Calculated properties

Within r2SCAN-L, ordered Sn0.25Ge0.125Si0.625 in P3m1, #156 is found to have a heat of formation of 0.15 eV per atom.
InGa3As4 in I-42m was studied in DFT (PBEsol) (remark: doubtful: the gap is so narrow that the bands may be crossed or inverted), where its computed band gap equals 0.13 eV. Experiment gives In0.25Ga0.75As (alloy, F-43m) a band gap of 1.18 eV (film, strained on GaAs, optical measurement).
Within DFT (PBEsol), ZrMoTi2Si4 in Pm, #6 (remark: without LO-TO splitting) is found to have a top zone-centre optical mode of 451 cm-1.
Heusler CeAg2In was studied in PBEsol+D3, where its D(E) averaged from about 0.2 eV below to about 0.2 eV above EF equals 2.188 states/eV per atom, its mean Fermi speed equals 1.228 10⁵ m/s, its spin polarisation in the vicinity of the Fermi level equals 72.07 % and its largest single-site spin moment (m_max) equals 0.548 μ_B. Measurements on CeAg2In (Fm-3m) find an ordered moment of 0.97 μB (L2_1 (Heusler), for Ce, neutron diffraction).
Within DFT (PBEsol), TiPt2Al in Fm-3m, #225 (at the lattice parameters of TiCu2Al) is found to have a D(E) averaged from about 0.2 eV below to about 0.2 eV above EF of 0.810 states/eV per atom and a mean Fermi speed of 4.146 10⁵ m/s.
antiperovskite Ca3AuN was studied in DFT-LDA, where its V/N equals 20.9 Å3/atom. Measurements on it find a volume of 22.42 Å³/atom (diffraction).
ordered Cd0.25Mg0.75O in P-4m2, #115 was studied in PET-OMat-S (machine-learned potential), where its V/N equals 13.3 Å3/atom.
Sc2IrSn in P4/mmm, #123 was studied in DFT (PBEsol), where its minimum optical phonon frequency ω_min at the Γ point (imaginary modes negative) equals 72.74 cm-1, its ρph(300 K) in the ab plane equals 31.53 μΩ cm, its ρph(300 K) along c equals 21.75 μΩ cm, its electron-phonon coupling parameter equals 0.325 and its electron MFP at 300 K equals 6.365 nm.
LaZnGa2 in R-3m, #166 was studied in DFT (PBEsol), where its electrical resistivity at 300 K equals 27.4 μΩ cm.
Within GW (G0W0@r2SCAN), HfZr2GeO8 in Cmm2, #35 is found to have a computed minimum vertical band gap of 4.197 eV.
Within HISS, WFe4 in I4/mmm, #139 (remark: doubtful: it relaxed to a cell whose proportions differ from the given one's by over 8%) is found to have a total magnetic moment per atom of 2.17 μB per atom.
Cs2TlTaSe4 in I-42m, #121 was studied in TM (remark: doubtful), where its harmonic average of the effective mass of holes over crystal directions equals 1.391 m_e.
Within AM05, V2Ru3Zn in P4/mmm, #123 is found to have a V/N of 13.1 Å3/atom.
Within HSE06 hybrid DFT, Hg3STe2 in P3m1, #156 is found to have a computed band gap of 0.00 eV.
Within r2SCAN+rVV10, YPd5Sn in P4/mmm, #123 is found to have a V/N of 17.7 Å3/atom.
ordered CuGaSe0.5S1.5 in C2, #5 was studied in DFT (PBEsol), where its polycrystalline P-wave velocity equals 5.204 km/s, its polycrystalline transverse sound velocity equals 2.726 km/s and its θD from elastic constants equals 339.9 K.
Within HSE06 hybrid DFT, NbAsP in C2/m, #12 is found to have a computed band gap of 0.00 eV.
Ta2WIr in Fm-3m was studied in DFT (PBEsol), where its Hill shear modulus equals 115.8 GPa, its aggregate Young's modulus Y (VRH) equals 305.3 GPa, its elastic stiffness constant C11 equals 415.2 GPa, its elastic stiffness constant C12 equals 212.3 GPa, its elastic stiffness constant C44 equals 126.5 GPa and its free-carrier plasma energy averaged over all directions equals 5.462 eV.
BaPb2SnTe4 in P4/mmm was studied in mBEEF, where its heat of formation equals -0.73 eV per atom.
Pb2HgS3 in C2/m, #12 was studied in SevenNet-l3i5 (machine-learned potential), where its bulk modulus B0 equals 34 GPa.
PtSnSe in Pca21 was studied in r2SCAN meta-GGA (remark: without LO-TO splitting), where its top zone-centre optical mode equals 215 cm-1.
Within DFT (PBEsol), W5Nb3 in P-4m2, #115 (at the lattice parameters of W5Mo3) is found to have a ρph(300 K) in the ab plane of 40.65 μΩ cm, a ρph(300 K) along c of 37.97 μΩ cm, an electron-phonon coupling parameter of 0.596 and an electron MFP at 300 K of 3.560 nm.
Within HSE06 hybrid DFT, ordered Pd2In0.5Ga0.5Al2 in C2/m, #12 ([001] axis strained uniaxially by -2%) is found to have a D(E) averaged from about 0.2 eV below to about 0.2 eV above EF of 0.214 states/eV per atom, a strain energy per atom of 3.160 meV per atom and a uniaxial stress (tension positive) of -3.095 GPa.
Within DFT (PBEsol), HfLiZn in P-6m2, #187 (at the lattice parameters of HfCuZn) is found to have a mean NN distance of 2.600 Å and a mean distance between the lithium site and the 3 closest atoms of 2.470 Å.
Within r2SCAN meta-GGA, MgF2 in Pa-3 (at 2 GPa) is found to have a minimum optical phonon frequency ω_min at the Γ point (imaginary modes negative) of 126.4 cm-1, a Tr(κL)/3 at 300 K of 11.27 W/m·K and a Tr(κL)/3 at 300 K with zero isotopic mass variance of 11.39 W/m·K. Experimentally, MgF2 (P42/mnm) at ambient pressure has a thermal conductivity of 0.151 W/(cm K) (293 K).
Within r2SCAN meta-GGA, ordered VGe0.25Sn0.75 in P-43m, #215 (remark: not the ground state) is found to have a V/N of 29.1 Å3/atom.
Mo2RhNi in Pmmm, #47 was studied in DFT (PBEsol), where its minimum optical phonon frequency ω_min at the Γ point (imaginary modes negative) equals 128.2 cm-1, its electron-phonon coupling parameter equals 0.472 and its electron MFP at 300 K equals 6.330 nm.
ordered Zn0.75Hg0.25S0.25Se0.5Te0.25 in Pmm2, #25 was studied in HSE06 hybrid DFT, where its effective mass of electrons equals 0.11 m_e.
Al8P4As3Sb in P3m1 was studied in r2SCAN+rVV10, where its computed band gap equals 0.60 eV.
ScVO4 in P2/c was studied in TASK, where its computed band gap equals 2.48 eV. When ScVO4 (I41/amd) is measured, the optical gap is 3.49 eV (77 K, lowest band of the luminescence excitation spectrum).
Within r2SCAN meta-GGA, NbV5 in P-3m1, #164 is found to have a cell length a of 4.305 Å, a c lattice constant of 5.260 Å, a ρ of 6.837 g/cm³ and a mean NN distance of 2.551 Å.
ordered PbSe0.8Te0.2 in I4/mmm, #139 was studied in BEEF-vdW, where its effective mass of electrons equals 0.15 m_e.